DFT results

According to SOGGA, orthorhombic ordered Li0.5Na0.5BiTe2 (#74) (ordered Imma structure with 46% unlike-atom pairs) has a calculated VBM–CBM gap of 1.2 eV. According to r2SCAN, monoclinic ordered Cd2Mn3Te0.5S1.5Se3 (#6) (↑↓↑↓ spin stacking of (010) planes) has a calculated VBM–CBM gap of 1.1 eV. According to HSE06, orthorhombic AgCu2Al4 (#65) (using the RhCu2Al4 cell parameters) has a calculated VBM–CBM gap of 0.0 eV. According to SCAN, tetragonal K2SnH5F (#107) has a calculated VBM–CBM gap of 2.1 eV. According to r2SCAN, rhombohedral KNbO3 (#160) (+2.25% [11-20]/[1-100] shear strain) has a calculated VBM–CBM gap of 2.6 eV. According to PBEsol, trigonal Ga2AlN2P (#156) (pressurized to 10 GPa) has a calculated VBM–CBM gap of 0.0 eV. At the HSE06 level, tetragonal ordered SrHf0.5Ti0.5Se3 (#99) (pressurized to 1.5 GPa) shows a calculated VBM–CBM gap of 0.0 eV. At the LDA level, rhombohedral Mg5Ni3O8 (#166) (parallel spin alignment) shows a calculated VBM–CBM gap of 0.7 eV. According to HSE06@PBE, hexagonal LiInC (#194) has a calculated VBM–CBM gap of 0.9 eV. According to HSE06, hexagonal Pd2Si (uniaxial strain ∥ [11-20]: -1.5%) has a calculated VBM–CBM gap of 0.0 eV. In experiments on unstrained Pd2Si (P-62m), the band gap is 0 eV (a metal, no gap). At the MGGAC level, monoclinic CuAsSe4 (#12) shows a calculated VBM–CBM gap of 0.0 eV. According to mBEEF, ZrIr2Co (P4/mmm) has a calculated VBM–CBM gap of 0.0 eV. At the HISS level, monoclinic C4H16Cl4FeN2 (#14) shows a calculated VBM–CBM gap of 5.2 eV. According to AM05, tetragonal In2VAsO8 (#82) has a calculated VBM–CBM gap of 2.3 eV. At the MS-B86bl level, Nb3Ru5Ni4 (Pmmm) (-2% biaxial strain in the (100) plane) shows a calculated VBM–CBM gap of 0.0 eV. According to SCAN+rVV10, orthorhombic TiNb6Ga (#38) has a calculated VBM–CBM gap of 0.0 eV. According to LDA, hexagonal KCdCO3H (#187) has a calculated VBM–CBM gap of 1.1 eV. At the MS2 level, tetragonal Y2In2Ge2N (#139) shows a calculated VBM–CBM gap of 0.0 eV. At the HSE06 level, Sb6AlN3As4 (R3m) shows a calculated VBM–CBM gap of 0.0 eV. According to RS-DDH+SOC, tetragonal GaTaO4 (#113) has a calculated VBM–CBM gap of 4.5 eV. Experiment gives GaTaO4 (P2/c) a band gap of 4.61 eV (powder, diffuse reflectance). At the PBEsol level, monoclinic KLiMnO2 (#12) (spin polarization neglected) shows a calculated VBM–CBM gap of 0.0 eV. At the r2SCAN50 level, orthorhombic Ca3GeO (#74) shows a calculated VBM–CBM gap of 2.4 eV. As measured, it has an optical gap of 0.8 eV (from a Tauc plot for a direct gap, at room temperature, by diffuse reflectance, on a pressed powder). At the HSE06 level, Y8Te3Se (Amm2) shows a calculated VBM–CBM gap of 0.0 eV. At the HSE06 level, triclinic Cd2Zn2Hg2S3Se3 (#1) (ordered P1 structure with 75% unlike-atom pairs) shows a calculated VBM–CBM gap of 1.4 eV.